DFT results

Y$_{4}$ZrIn$_{3}$ (No. 162) was studied in r²SCAN, where its energy of formation equals -0.5 eV/atom.

TlLaCd$_{3}$Se$_{5}$ (No. 156) was studied in r2SCAN+rVV10, where its energy of formation equals -1.1 eV/atom.

Within r²SCAN, BaB2O4 (R3c) is found to have an energy of formation of -2.9 eV/atom.

ScIrGa (No. 62) was studied in PBE, where its energy of formation equals -0.8 eV/atom.

CaAu6Ge2 (P4/mmm) was studied in r²SCAN, where its energy of formation equals -0.3 eV/atom.

LaPd$_{2}$As$_{2}$ (No. 139) was studied in r²SCAN, where its energy of formation equals -1.0 eV/atom.

LiCuSb (No. 216) was studied in r²SCAN, where its energy of formation equals -0.4 eV/atom.

Within r²SCAN, CsBa2H2I3 (P4mm) is found to have an energy of formation of -1.5 eV/atom.

K$_{3}$NbWO$_{7}$ (No. 58) was studied in r2SCAN+rVV10, where its energy of formation equals -2.6 eV/atom.

AlB$_{2}$P$_{3}$O$_{12}$ (No. 5) was studied in r²SCAN, where its energy of formation equals -2.6 eV/atom.

Cs$_{4}$PbSe$_{3}$ (No. 38) was studied in PBE, where its energy of formation equals -0.9 eV/atom.

RbNaZnTe$_{2}$ (No. 12) was studied in r²SCAN, where its energy of formation equals -0.9 eV/atom.

GaAl$_{2}$ (No. 139) was studied in r²SCAN, where its energy of formation equals 0.0 eV/atom.

Within r2SCAN+rVV10, NaHfReH$_{6}$ (No. 216) is found to have an energy of formation of -0.3 eV/atom.

Within r²SCAN, orthorhombic Cu2GeSe3 (Imm2) is found to have an energy of formation of -0.3 eV/atom. Measurements on Cu2GeSe3 (Imm2) find a formation enthalpy of -173.9 kJ/mol (298 K, EMF).

ZrVO3(PO4) (C2/m) was studied in r²SCAN, where its energy of formation equals -2.9 eV/atom.

Within r²SCAN, Zr5Al4 (P63/mcm) is found to have an energy of formation of -0.5 eV/atom. Experimentally, Zr5Al4 (P63/mcm) has a formation enthalpy of -468 kJ/mol (Knudsen effusion).

LaPdBi (F-43m) was studied in r²SCAN, where its energy of formation equals -1.1 eV/atom.

Hg$_{2}$GeSe$_{2}$S$_{2}$ (No. 4) was studied in r²SCAN, where its energy of formation equals -0.3 eV/atom.

SrPt$_{2}$P$_{2}$ (No. 139) was studied in r²SCAN, where its energy of formation equals -0.8 eV/atom.

Within r2SCAN+rVV10, SrAl2As2 (P63/mmc) is found to have an energy of formation of -0.8 eV/atom.

Within r²SCAN, Ti$_{3}$N (No. 182) is found to have an energy of formation of -1.1 eV/atom.

Within r2SCAN+rVV10, elpasolite Cs$_{2}$KCoF$_{6}$ is found to have an energy of formation of -2.8 eV/atom.

Within r²SCAN, Be$_{2}$ThB$_{2}$O$_{7}$ (No. 62) is found to have an energy of formation of -3.1 eV/atom.